## Sr2AsH (space group P4/mmm, #123)
PBE results
unit cell dimension a: 5.096 Å
c-axis lattice parameter: 4.116 Å
ρ: 3.902 g cm⁻³
mean nearest-neighbour distance: 2.730 Å
distance from arsenic to the closest atom in its first coordination shell: 3.275 Å
first-shell As bond distance (max.): 3.275 Å

## Fe-Co compound FeCo3 (space group Pmmm, #47), -1% uniaxial deformation along [010]
PBEsol results
unit cell dimension a: 2.478 Å
b: 3.440 Å
c-axis lattice parameter: 4.953 Å
ρ: 9.150 g cm⁻³
mean nearest-neighbour distance: 2.443 Å
distance from iron to the closest atom in its first coordination shell: 2.467 Å

## Co-Ag compound CoAg (space group P3m1, #156), biaxial ε_∥ = -1%, (0001) plane
PBEsol results
unit cell dimension a: 2.654 Å
c-axis lattice parameter: 8.861 Å
ρ: 10.25 g cm⁻³
mean nearest-neighbour distance: 2.511 Å
distance from silver to the closest atom in its first coordination shell: 2.654 Å
first-shell Ag bond distance (max.): 2.940 Å

## barium terbium chromium oxide BaTbCr2O6 (space group P-1, #2)
PBE+U results
unit cell dimension a: 5.546 Å
b: 5.571 Å
c-axis lattice parameter: 7.796 Å

## sodium lithium tantalum oxide NaLiTa2O6 (space group Amm2, #38)
PBE results
unit cell dimension a: 7.902 Å
b: 5.581 Å
c-axis lattice parameter: 5.724 Å
ρ: 6.418 g cm⁻³
mean nearest-neighbour distance: 1.985 Å

## orthorhombic perovskite KNbO3
PBEsol results
unit cell dimension a: 3.963 Å
b: 5.681 Å
c-axis lattice parameter: 5.698 Å
ρ: 4.660 g cm⁻³
mean nearest-neighbour distance: 2.078 Å
shortest Nb nearest-neighbor distance: 1.887 Å
measured: a = 4.007 Å (perovskite, on the paper's own axes), density = 4.64 g/cm³ (rhombic)

## K-Co-In compound KCo2In9 (space group P6/mmm, #191)
PBE results
unit cell dimension a: 8.873 Å
c-axis lattice parameter: 4.287 Å
ρ: 6.762 g cm⁻³
mean nearest-neighbour distance: 2.821 Å
distance from indium to the closest atom in its first coordination shell: 2.561 Å
first-shell In bond distance (max.): 3.284 Å
measured: a = 8.791, c = 4.236 Å (293 K, diffraction)

## ThPd (space group Pnma), +1.5% biaxial strain in the (001) plane
r2SCAN results
unit cell dimension a: 7.417 Å
b: 4.643 Å
c-axis lattice parameter: 5.712 Å
ρ: 11.43 g cm⁻³
mean nearest-neighbour distance: 2.966 Å
distance from thorium to the closest atom in its first coordination shell: 2.975 Å
measured: ThPd (Pnma): a = 7.249, b = 4.571, c = 5.856 Å (diffraction, on the paper's own axes)

## simple cubic Sb, at p = 0.5 GPa
PBE results
unit cell dimension a: 3.102 Å
ρ: 6.772 g cm⁻³
mean nearest-neighbour distance: 3.102 Å
distance from antimony to the closest atom in its first coordination shell: 3.102 Å
first-shell Sb bond distance (max.): 3.102 Å
relative volume variation: -0.920 %
measured: Sb (Pm-3m) at ambient pressure: a = 3.16 Å (diffraction); Sb (trigonal, R-3m) at ambient pressure: density = 6.62 g/cm³ (293 K)

## BaTiO2S (space group P4/mmm, #123), at p = 7.5 GPa
PBEsol results
unit cell dimension a: 4.025 Å
c-axis lattice parameter: 4.643 Å
ρ: 5.502 g cm⁻³
mean nearest-neighbour distance: 2.241 Å
distance from oxygen to the closest atom in its first coordination shell: 2.013 Å
first-shell O bond distance (max.): 2.013 Å

## Ni-In-Bi compound Ni4InBi (space group P-6m2, #187)
r2SCAN results
unit cell dimension a: 4.330 Å
c-axis lattice parameter: 5.295 Å
ρ: 10.79 g cm⁻³
mean nearest-neighbour distance: 2.518 Å

## RbKH4N2 (space group Pm, #6), +0.75% uniaxial deformation along [100]
LDA results
unit cell dimension a: 4.588 Å
b: 3.678 Å
c-axis lattice parameter: 6.087 Å
ρ: 2.559 g cm⁻³
mean nearest-neighbour distance: 1.467 Å
distance from potassium to the closest atom in its first coordination shell: 2.767 Å